DFT results

SevenNet-0 (machine-learned potential) gives silver chromium disulfide (#160) (+1.5% uniaxial strain along [1-100]) an atomic volume of 19 A^3/atom. In the lab, unstrained AgCrS2 (R3m) shows a volume of 18.11 Å³/atom (diffraction).
GGA-PBEsol predicts that Pb3C2Ge (#119) has an atomic volume of 23 A^3/atom.
PET-MAD-S 1.6 (machine-learned potential) gives RuZrSi (#189) an atomic volume of 16 A^3/atom. Experimentally, RuZrSi (P-62m) has a volume of 15.78 Å³/atom (diffraction).
GGA-PBE gives ruthenium an atomic volume of 14 A^3/atom. As measured, it has a volume of 13.57 Å³/atom (diffraction).
GGA-PBEsol predicts that Pt3Zn3Si2 (#47) has an atomic volume of 14 A^3/atom.
PET-OMat-S (machine-learned potential) gives WSeO6 (#123) an atomic volume of 14 A^3/atom.
PBE+D3 predicts that HgK4As2 (#166) has an atomic volume of 39 A^3/atom. In experiments on it, the volume is 37.93 Å³/atom (diffraction).
LDA gives HgPbS2 (#160) (at 4.5 GPa) an atomic volume of 21 A^3/atom.
EAM (force field) predicts that W2Ta3 (Fmmm) has an atomic volume of 17 A^3/atom.
PET-OMat-S (machine-learned potential) gives iron monoboride (#63) an atomic volume of 8 A^3/atom. In experiments on FeB (Pnma), the volume is 8.23 Å³/atom (300 K, diffraction).
GGA-PBEsol predicts that TiHf2O6 (#164) has an atomic volume of 10 A^3/atom.
r²SCAN predicts that ZrSiC2 (#123) has an atomic volume of 11 A^3/atom.